{"compound": "ordered Sn0.5Ge0.5S2", "space_group": "No. 156", "method": "r²SCAN+D3(BJ)", "volume [Å³/atom]": 21.3}
{"compound": "Fe5Ni", "space_group": "Cmmm", "method": "PET-OMat-S (machine-learned potential)", "lowest optical phonon at the zone centre (negative if imaginary) [cm⁻¹]": 115.0}
{"compound": "TaNb3S8", "space_group": "P2/m", "method": "GGA-PBEsol", "shortest distance from Nb to its first shell of neighbours [Å]": 2.419, "longest distance from Nb to its first shell of neighbours [Å]": 2.507}
{"compound": "manganese nickel silicide MnNi2Si", "space_group": "No. 131", "method": "PET-OMat-S (machine-learned potential)", "remark": "not the ground state", "highest zone-centre vibration of the computed cell [cm⁻¹]": 391.8, "energy relative to the Fm-3m order [meV/atom]": 86.84}
{"compound": "nickeline (NiAs)", "space_group": "No. 194", "system": "-2.4% biaxial strain in (0001), no Poisson relaxation", "method": "GGA-PBE", "remark": "without LO-TO splitting", "top optical phonon [cm-1]": 282}
{"compound": "CdZnSSe", "space_group": "No. 156", "method": "PET-OMat-S (machine-learned potential)", "lowest optical phonon at the zone centre (negative if imaginary) [cm⁻¹]": 48.17}
{"compound": "ordered Ga0.5Al0.5P", "space_group": "No. 8", "system": "ε = +2.4% along [010], all other strain components zero", "method": "GGA-PBEsol", "hole mass (harmonic mean over directions) [m_e]": 0.338, "energy relative to the unstrained cell [meV/atom]": 5.462, "uniaxial stress, positive in tension [GPa]": 3.530}
{"compound": "intermetallic MoCo8Ni", "space_group": "No. 156", "method": "EAM (force field)", "remark": "without LO-TO splitting", "top optical phonon [cm-1]": 314}
{"compound": "Ga2Al3P4As", "space_group": "No. 160", "method": "GFN1-xTB (tight binding)", "volume [Å³/atom]": 21.9}
{"compound": "TaMo3S5Se3", "space_group": "No. 6", "method": "PBE+D3(BJ)", "theoretical band gap [eV]": 0.00}
{"compound": "BaCuSeF", "space_group": "No. 129", "measured": "band gap = 3.0 eV (P4/nmm, 298 K, bulk, undoped)", "method": "HSE", "theoretical smallest direct gap [eV]": 2.535}
{"compound": "ordered SnS1.4Se0.6", "space_group": "No. 156", "method": "SevenNet-l3i5 (machine-learned potential)", "remark": "doubtful: it includes the strain energy of another functional's geometry", "energy of formation [eV/atom]": -0.34}
{"compound": "potassium lithium tantalum oxide KLiTa2O6", "space_group": "No. 146", "method": "SevenNet-l3i5 (machine-learned potential)", "remark": "without LO-TO splitting", "top optical phonon [cm-1]": 921}
{"compound": "ordered Ta0.25Nb0.75N", "space_group": "No. 187", "system": "under biaxial strain of +1% in the (10-10) plane", "method": "GGA-PBEsol", "volume [Å³/atom]": 10.6}
{"compound": "ordered W0.5Mo0.5Se2", "space_group": "No. 187", "measured": "W0.5Mo0.5Se2 (monolayer, P63/mmc): optical gap = 1.63 eV (monolayer, 12 K, photoluminescence)", "method": "HSE", "theoretical band gap [eV]": 1.22}
{"compound": "tungsten arsenide WAs2", "space_group": "No. 139", "method": "MACE-MPA-0 (machine-learned potential)", "elastic constant C44 [GPa]": 6.40, "Poisson's ratio (Hill average)": 0.403}